Calculated properties

crystal, space group, case, theory, result, observed
AgVCl₄ (silver vanadium chloride), Imma, -, r²SCAN+rVV10, maximum altermagnetic spin splitting 0.25 eV; average altermagnetic spin splitting 0.033 eV; energy gain of the most stable altermagnetic configuration over the lowest non-altermagnetic one -0.6 meV per magnetic atom, -
EuCo2Si2, I4/mmm, -, DFT (r2SCAN), atomic volume 15 Å^3/atom, -
HgPt₂I₆ (mercury platinum iodide), P-1, no spin, r²SCAN+rVV10, atomic volume 36 Å^3/atom, -
Gd₂GeMoO₈, I-4, -, DFT (r2SCAN), total magnetic moment per atom 0.0 μ_B/atom, -
NaBaSeF, P4/nmm, -, DFT (r2SCAN), atomic volume 24 Å^3/atom, -
cubic CsFeO₂, -, -, hybrid DFT (HSE06), computed Eg 5.0 eV, -
Cs₂Co₂O₅ (cesium cobalt oxide), C2, -, r²SCAN+U, computed Eg (direct) 1.73 eV, -
FeVMoO₇ (iron vanadium molybdenum oxide), R3, -, r²SCAN+U, total magnetic moment per atom 0.0 μ_B/atom, -
Li5ON, P63/mmc, -, DFT (r2SCAN), formation enthalpy -1.1 eV per atom, -
Fe4F13, P4/mmm, transition: Néel, "r²SCAN+U fit to orders, Monte Carlo", Néel temperature TN from a fit to the energies of magnetic orderings 436 K, -
intermetallic CrTcAl₂, Fm-3m, -, DFT (r2SCAN), formation enthalpy -0.3 eV per atom, -
BaV₂N₄ (barium vanadium nitride), I-4, -, DFT (r2SCAN), calculated density 3.98 g/cm³; cohesion energy 5.48 eV per atom, -
Mn(OH)₃, Cc, -, r²SCAN+rVV10, maximum local moment m_max 3.37 μB; saturation magnetization 0.87 T; spin polarization ratio at the Fermi energy (absolute value) 100 %, -
KMgSb (potassium magnesium antimonide), P4/nmm, -, HSEsol, atomic volume 31 Å^3/atom, volume = 31.65 Å³/atom (diffraction)
KRaTeF, P4/nmm, -, hybrid DFT (HSE06), computed Eg 2.8 eV, -
InO(OH), Pmn2₁, -, hybrid DFT (HSE06), formation enthalpy -1.4 eV per atom, -
YZnAlSi₂ (yttrium zinc aluminum silicide), P3m1, -, DFT (r2SCAN), atomic volume 20 Å^3/atom, -
Ba₆Cr₅SiO₁₆, R3, -, r²SCAN+U, atomic volume 15 Å^3/atom, -
C15b ZrNi₅, -, -, DFT-PBE, atomic volume 13 Å^3/atom, -
Na₂CdAl₂Te₅ (sodium cadmium aluminum telluride), C2, -, HSEsol, computed Eg (direct) 2.57 eV; calculated density 4.19 g/cm³; energy above the convex hull of competing phases 59 meV per atom, -
epsilon-FeO(OH), -, "double counting: following, kelvin: 600", "PBEsol+DMFT at 600 K, paramagnetic", paramagnetic DMFT band gap 4.0 eV; maximum single-axis long-lived local moment of the paramagnetic phase from DMFT 4.7 μB; highest DMFT-calculated instantaneous local moment along the quantization axis 4.74 μB, -
intermetallic MnRh, Pnma, -, DFT (r2SCAN), formation enthalpy -0.3 eV per atom, -
LiTlZn₂S₄ (lithium thallium zinc sulfide), I-4, -, hybrid DFT (HSE06), computed Eg 2.2 eV, -
Ca₃Fe₃O₈ (calcium iron oxide), Cm, -, "a learned potential, on a structure that the potential relaxed and DFT didn't", "volume after relaxation with a machine-learning interatomic potential instead of DFT 11.53 Å^3/atom; MLIP formation energy (MLIP-relaxed structure, no DFT relaxation) -2.368 eV per atom; ΔE_MLIP vs. competing phases (MLIP-relaxed, not DFT-relaxed) 30 meV per atom", -